{"formula": "CrCu2", "sg": "I4/mmm", "xc": "PBEsol", "formation energy per atom [eV/atom]": 0.36}
{"formula": "tetragonal TaO2", "sg": "I41/amd, no. 141", "xc": "RPA@r2SCAN", "formation energy per atom [eV/atom]": -2.69}
{"formula": "trigonal In2Au5Sb2", "sg": "P-3m1, no. 164", "xc": "WC", "remark": "doubtful: it includes the strain energy of another functional's geometry", "formation energy per atom [eV/atom]": -0.08}
{"formula": "monoclinic Ag3Nb5", "sg": "C2/m, no. 12", "xc": "PBEsol", "formation energy per atom [eV/atom]": 0.29}
{"formula": "tetragonal CdPb3Se4", "sg": "I4/mmm, no. 139", "xc": "PET-OMAD-S (machine-learned potential)", "formation energy per atom [eV/atom]": -0.49}
{"formula": "orthorhombic NiPt", "sg": "Pmmn, no. 59", "xc": "r2SCAN", "formation energy per atom [eV/atom]": -0.07, "experiment": "NiPt (P4/mmm): formation enthalpy -0.096 eV/atom (298 K, calorimetry)"}
{"formula": "trigonal Al6YBN8", "sg": "P3m1, no. 156", "xc": "HSE06", "formation energy per atom [eV/atom]": -1.21}
{"formula": "monoclinic PtSnTiTe6", "sg": "Cm, no. 8", "xc": "PBEsol", "remark": "doubtful: it relaxed to a cell whose proportions differ from the given one's by over 8%", "formation energy per atom [eV/atom]": -0.35}
{"formula": "orthorhombic Fe5PdB2", "sg": "Immm, no. 71", "xc": "r2SCAN", "formation energy per atom [eV/atom]": -0.02}
{"formula": "BeCd3SeTe3", "sg": "Cm", "xc": "HSE06", "formation energy per atom [eV/atom]": -0.56}
{"formula": "tetragonal ordered ZnSe0.2Te0.8", "sg": "I-4, no. 82", "xc": "r2SCAN", "formation energy per atom [eV/atom]": -0.61}
{"formula": "tetragonal ZnSr2BN3", "sg": "P4/mmm, no. 123", "xc": "MACE-MPA-0 (machine-learned potential)", "formation energy per atom [eV/atom]": -0.60}
{"formula": "rhombohedral Ba4SbO6", "sg": "R-3c, no. 167", "xc": "MACE-MPA-0 (machine-learned potential)", "formation energy per atom [eV/atom]": -2.40}
{"formula": "tetragonal Co4Ni", "sg": "I4/mmm, no. 139", "xc": "PET-OMat-S (machine-learned potential)", "formation energy per atom [eV/atom]": 0.01}
{"formula": "L12 Pt3Zr", "sg": "Pm-3m, no. 221", "xc": "PBEsol", "formation energy per atom [eV/atom]": -1.06, "experiment": "Pt3Zr (P63/mmc): formation enthalpy -552 kJ/mol (298 K)"}
{"formula": "cubic TaP", "sg": "Fm-3m, no. 225", "xc": "RPA@r2SCAN", "formation energy per atom [eV/atom]": -0.49}
{"formula": "monoclinic In2Bi2Sb2Se9", "sg": "C2/m, no. 12", "xc": "HSE06+D3(BJ)", "remark": "doubtful: it includes the strain energy of another functional's geometry", "formation energy per atom [eV/atom]": -0.43}
{"formula": "cubic GaCuS2", "sg": "F-43m, no. 216", "xc": "PBEsol", "formation energy per atom [eV/atom]": -0.52}
{"formula": "monoclinic BiSeCl", "sg": "P21/m, no. 11", "xc": "LDA", "formation energy per atom [eV/atom]": -0.76}
{"formula": "trigonal BiSF", "sg": "P3m1, no. 156", "xc": "rSCAN", "remark": "doubtful: it includes the strain energy of another functional's geometry", "formation energy per atom [eV/atom]": -1.35}
{"formula": "trigonal Mg2PbSe2Te", "sg": "P3m1, no. 156", "xc": "HSE06", "remark": "doubtful: it includes the strain energy of another functional's geometry", "formation energy per atom [eV/atom]": -0.98}
{"formula": "orthorhombic Ti2Pb2O5", "sg": "Pmmm, no. 47", "xc": "HSE06", "remark": "doubtful: it includes the strain energy of another functional's geometry", "formation energy per atom [eV/atom]": -2.12}
{"formula": "orthorhombic Pt3Rh", "sg": "Pmmn, no. 59", "xc": "LDA", "remark": "doubtful: it includes the strain energy of another functional's geometry", "formation energy per atom [eV/atom]": 0.06}
{"formula": "trigonal GaMgPt4Y2", "sg": "P-3m1, no. 164", "xc": "LDA", "remark": "doubtful: it includes the strain energy of another functional's geometry", "formation energy per atom [eV/atom]": -1.03}